Computed values

We ran r2SCAN on Fe1 Ir3 (Pm3̄m, #221) (at the lattice parameters of UIr₃) and found that its Debye temperature (elastic) is 291.6 K. We ran PBEsol on Ga2 Ir1 Mn2 Ni3 (P4̄m2, #115) (remark: doubtful: it relaxed to a cell whose proportions differ from the given one's by over 8%) and found that its total magnetic moment per atom is 1.0 Bohr magnetons per atom. When Cl4 Fr1 K2 Rb1 (P2/m, #10) is calculated with HSE06, the volume per atom is 37 A^3/atom. We ran r2SCAN on Mo1 Ta4 Zr1 (Amm2, #38) and found that its DOS within ~0.2 eV of E_F is 1.272 states/eV per atom. When C₂₆H₂₆S₂ (P1̄, #2) (4 GPa) is calculated with r²SCAN+D3(BJ), the volume per atom is 8 A^3/atom. When C26H26S2 (P-1) at ambient pressure is measured, the volume is 9.44 Å³/atom (120 K, diffraction). When Hf1 S3 Se1 Ti1 (Pm, #6) is calculated with HSE06+D3(BJ), the theoretical lowest direct bandgap is 0.900 eV. When Ga2 S3 (Cm, #8) (+1.6% uniaxial deformation along [001], cell otherwise fixed) is calculated with r2SCAN, the average nearest-neighbor distance is 2.241 Å, the smallest first-neighbour distance of gallium is 2.186 Å and the longest Ga bond length in the first coordination shell is 2.380 Å. We ran PBEsol on Ba1 Ge2 Ru2 (Fddd, #70) (1.5 GPa) and found that its DOS within ~0.2 eV of E_F is 0.286 states/eV per atom. We ran PET-OMat-S (machine-learned potential) on Cr1 Cu3 (I4/mmm, #139) and found that its heat of formation is 0.2 eV per atom. We ran N12 on C4 Si1 Ta2 Ti1 (P3m1, #156) (biaxial ε_∥ = +2%, (101̄0) plane) and found that its volume per atom is 13 A^3/atom. We ran r2SCAN on Li7Nb12S24 (P-1) and found that its volume per atom is 18 A^3/atom. When La1 Ni1 Sb1 (P6₃/mmc, #194) is calculated with OFR2, the theoretical electronic band gap is 0.0 eV. We ran rev-vdW-DF2 on Sc2CI2 (P-3m1) (-1% biaxial strain in the (0001) plane) and found that its strain energy is 2.312 meV atom⁻¹ and its average of the two in-plane principal stresses (tension taken as positive) is -1.523 GPa. We ran N12-SX on Nb2MoO8 (Cmm2) (+3% biaxial strain in the (001) plane) and found that its theoretical lowest direct bandgap is 2.987 eV. We ran r2SCAN on Cl2 H4 Mn1 O2 (C2/m, #12) (under uniaxial strain of -3% in the [001] direction) (remark: not the ground state) and found that its total magnetic moment per atom is 0.6 Bohr magnetons per atom. When Ga1 Ni1 O6 Si2 (R3, #146) (R3-ordered, unlike-pair fraction 100%) is calculated with vdW-DF2, the total magnetic moment per atom is 0.1 Bohr magnetons per atom. We ran r²SCAN+rVV10 on S2 W1 (P6̄m2, #187) (1.5 GPa) and found that its hole eff. mass (directional harmonic avg.) is 0.817 m_0. Measurements on S2 W1 (single layer, P63/mmc) find a hole mass of 0.39 m_e (monolayer, film, 300 K, parabolic fit of ARPES bands). We ran r²SCAN0 on S2 Zr1 (Pca2₁, #29) and found that its theoretical lowest direct bandgap is 2.908 eV. We ran LDA on As2 B2 C2 La3 (C2/m, #12) (remark: doubtful: it includes the strain energy of another functional's geometry) and found that its heat of formation is -0.4 eV per atom. When Cu2 Hf1 Sc1 Si2 (P2₁/m, #11) (biaxial ε_∥ = +2.4%, (100) plane) is calculated with r2SCAN, the volume per atom is 16 A^3/atom. When TlTaF8 (Amm2) is calculated with HSE06, the volume per atom is 14 A^3/atom. We ran r2SCAN on Cu1 Mo1 O4 (C2/c, #15) and found that its largest on-site spin moment is 0.668 μB. We ran HSE06 on Ag2CuAu2 (I4mm) (remark: doubtful) and found that its DOS within ~0.2 eV of E_F is 0.201 states/eV per atom. We ran vdW-DF-cx on Mo2 O8 Zr1 (C2/m, #12) (under uniaxial strain of -1.6% in the [001] direction) and found that its m_e* is 0.95 m_0. When Ni3 Sb4 Sr2 (P4̄m2, #115) is calculated with r2SCAN, the heat of formation is -0.6 eV per atom. We ran r²SCAN+rVV10 on Ga1 Ni5 Se2 (I4/mmm, #139) (biaxial ε_∥ = -3%, (001) plane) and found that its cell parameter a is 3.443 Å, its c-axis length is 18.86 Å, its ρ_calc is 7.743 g/cm3, its average nearest-neighbor distance is 2.330 Å, its smallest first-neighbour distance of gallium is 2.434 Å and its longest Ga bond length in the first coordination shell is 2.506 Å. We ran MS-B86bl on Mn2 Pb2 Yb1 (I4/mmm, #139) (remark: not the ground state; doubtful: it relaxed to a cell whose proportions differ from the given one's by over 8%; 4f moments left out) and found that its total magnetic moment per atom is 1.6 Bohr magnetons per atom. We ran r2SCAN on Cs2YScTe4 (P-3m1) and found that its incompressibility is 30 GPa. We ran PBEsol on Ni (Fm3̄m, #225) (under uniaxial strain of +0.75% in the [111] direction) and found that its theoretical electronic band gap is 0.0 eV. Experiment gives unstrained Ni (Fm-3m) a band gap of 0 eV (a metal, no gap). We ran PBEsol on ordered Al₀.₅In₀.₅S (R3̄m, #166) (at the lattice parameters of ScInS₂) and found that its incompressibility is 44 GPa. We ran HSE06+D3 on Hf1 Se6 Ti1 Zr1 (P312, #149) (biaxial ε_∥ = +0.5%, (0001) plane) and found that its theoretical lowest direct bandgap is 1.410 eV, its strain energy is 0.440 meV atom⁻¹ and its average of the two in-plane principal stresses (tension taken as positive) is 0.692 GPa. When Re1 Se4 Ti1 (Cmmm, #65) is calculated with LDA, the heat of formation is -0.4 eV per atom.